Simulation summary

* AuCuLaMg [R3m, #160]: hybrid DFT (HSE06) electronic DOS in a window of about ±0.2 eV centered on the Fermi energy 0.625 states/eV per atom, mean Fermi velocity ⟨v_F⟩ 5.616 10⁵ m/s
* K2CdSiS3Te [Cm]: DFT-PBEsol m_e* 0.25 m₀
* SiGeS2Se2 [Imma]: r2SCAN+D3(BJ) heat of formation -0.51 eV/atom
* Mg₃PbTeSSe₂ [Cm, #8]: HSEsol calculated band-gap energy 2.41 eV
* InSnTe [R-3m]: hybrid DFT (HSE06) calculated band-gap energy 0.33 eV
* Zn₅S₂Se₂Te [R3m, #160]: r2SCAN+rVV10 heat of formation -0.80 eV/atom
* Ir₂Sc₃Mg [P4/mmm, #123]: OFR2 electronic DOS in a window of about ±0.2 eV centered on the Fermi energy 0.427 states/eV per atom
* In4GaAs5 [I-4]: DFT (r2SCAN) (remark: without LO-TO splitting) highest Γ-point phonon frequency 241 1/cm [measured: In0.8Ga0.2As (alloy, F-43m): highest zone-centre phonon 250 cm⁻¹ (far-infrared reflectivity)]